Simulation summary

We ran MACE-MPA-0 (machine-learned potential) on GeSi3 in Pmn21 (-1.5% biaxial strain in the (001) plane) and found that its lowest optical phonon frequency at Γ (imaginary shown as negative) is 100.6 cm-1.

When La<sub>2</sub>YAlO<sub>6</sub> in P4/mmm, #123 is calculated with MACE-MPA-0 (machine-learned potential) (remark: without LO-TO splitting), the highest-frequency Γ mode without LO–TO splitting is 795 cm-1.

When PaC in Fm-3m is calculated with SevenNet-l3i5 (machine-learned potential), the volume is 16.5 A^3/atom.

We ran PET-OMat-S (machine-learned potential) on Fe<sub>2</sub>CoPdNi<sub>4</sub> in Pmmm, #47 (-0.75% uniaxial strain parallel to [010]) and found that its volume is 11.6 A^3/atom.

When ordered WS<sub>1.2</sub>Se<sub>0.8</sub> in Cm, #8 is calculated with HSE06@PBE, the calculated lowest direct band-gap energy E<sub>dir</sub> is 1.960 eV.

We ran GFN1-xTB (tight binding) on ZrS2 in I41/amd (remark: doubtful: it relaxed to a cell whose proportions differ from the given one's by over 8%) and found that its calculated lowest direct band-gap energy E<sub>dir</sub> is 0.929 eV.

When ordered In<sub>0.125</sub>Ga<sub>0.25</sub>Al<sub>0.625</sub>N in P-42m, #111 is calculated with vdW-DF (remark: doubtful: it includes the strain energy of another functional's geometry), the formation energy from the elements is -1.15 eV atom⁻¹.

We ran PBE+D3(BJ) on Au2In6Sn in P-3m1 and found that its calculated bandgap energy is 0.00 eV.

When ZnLa<sub>2</sub>TiO<sub>6</sub> in R-3, #148 is calculated with GGA-PBE, the lowest optical phonon frequency at Γ (imaginary shown as negative) is -41.67 cm-1, the mean electronic dielectric constant ε<sub>∞</sub> is 5.592, the polarization-averaged long-wavelength refractive index is 2.365 and the birefringence n<sub>∥</sub> − n<sub>⊥</sub> relative to the optic axis is -0.087.

When Cu<sub>2</sub>WS<sub>4</sub> in P-42m, #111 (under biaxial strain of -3% in the (001) plane) is calculated with rev-vdW-DF2, the calculated lowest direct band-gap energy E<sub>dir</sub> is 1.612 eV.

When MgCd<sub>3</sub>Zn<sub>2</sub>S<sub>6</sub> in P3m1, #156 (under biaxial strain of +2% in the (0001) plane) is calculated with GGA-PBE, the hole effective mass (harmonic mean over directions) is 0.416 m_0, the strain-induced change in total energy is 5.405 meV/atom and the average in-plane stress (tensile positive) is 1.956 GPa.

When ZnPbO2 in P4mm is calculated with rev-vdW-DF2, the unit-cell edge length a is 4.009 angstrom, the cell length c is 4.073 angstrom, the calculated density is 7.726 g/cm3, the mean nearest-neighbor separation is 2.118 angstrom, the minimum distance from Pb to its nearest neighbors is 2.374 angstrom and the maximum distance from Pb to its first-shell neighbors is 2.374 angstrom.

When CsMn<sub>2</sub>P<sub>2</sub> in I4/mmm, #139 is calculated with SCAN (remark: doubtful: it includes the strain energy of another functional's geometry), the formation energy from the elements is -0.52 eV atom⁻¹.

When ordered RuGe<sub>0.25</sub>Si<sub>0.75</sub> in R3, #146 is calculated with SevenNet-0 (machine-learned potential), the formation energy from the elements is -0.59 eV atom⁻¹.

We ran GGA-PBEsol on KLaTiO4 in P4/nmm and found that its volume is 14.0 A^3/atom. In experiments on it, the volume is 14.20 Å³/atom (298 K, diffraction).

We ran GGA-PBE on Cu3Au-type Ni<sub>3</sub>Mn (ε<sub>biax</sub> = +1% in the (111) plane, all other strains zero) and found that its mean density of states in a window of roughly ±0.2 eV centred on E<sub>F</sub> is 1.026 states/eV per atom, its DOS spin polarization near E<sub>F</sub> is 8.22 % and its largest local magnetic moment (spin contribution) is 3.083 μB. As measured, unstrained Ni3Mn (Pm-3m) has an ordered moment of 3.15 μB (for Mn, atomically ordered alloy, approximate value).

We ran GGA-PBE on ordered Ta<sub>0.5</sub>Nb<sub>0.5</sub>N in P-6m2, #187 and found that its volume is 10.9 A^3/atom.

We ran PBE+D3(BJ) on ordered In<sub>0.75</sub>Ga<sub>0.25</sub>Se<sub>0.75</sub>S<sub>0.25</sub> in P3m1, #156 (under biaxial strain of +1.2% in the (0001) plane) and found that its calculated bandgap energy is 0.26 eV.

We ran HSE06@PBE on SnGe<sub>2</sub>O<sub>6</sub> in C2, #5 and found that its calculated bandgap energy is 4.38 eV.

We ran r²SCAN+D3(BJ) on AlBN<sub>2</sub> in Pmm2, #25 (P = 4.5 GPa) (remark: doubtful) and found that its hole effective mass (harmonic mean over directions) is 1.098 m_0.

When Sr2ZrTiO6 in P4/mmm is calculated with GGA-PBE, the unit-cell edge length a is 4.072 angstrom, the cell length c is 8.081 angstrom, the calculated density is 5.084 g/cm3, the mean nearest-neighbor separation is 2.156 angstrom and the minimum Ti–neighbor distance d<sub>min</sub> is 1.931 angstrom.

When a sheet of PdTa2S4Se2 is calculated with GGA-PBE, the mean density of states in a window of roughly ±0.2 eV centred on E<sub>F</sub> is 0.134 states/eV per atom.

When a two-dimensional structure of SnO (biaxially strained in plane by -0.8%) is calculated with PBE+D3, the lowest optical phonon frequency at Γ (imaginary shown as negative) is 88.09 cm-1.

We ran rVV10 on SnBeS<sub>2</sub> in P-6m2, #187 and found that its formation energy from the elements is -0.66 eV atom⁻¹.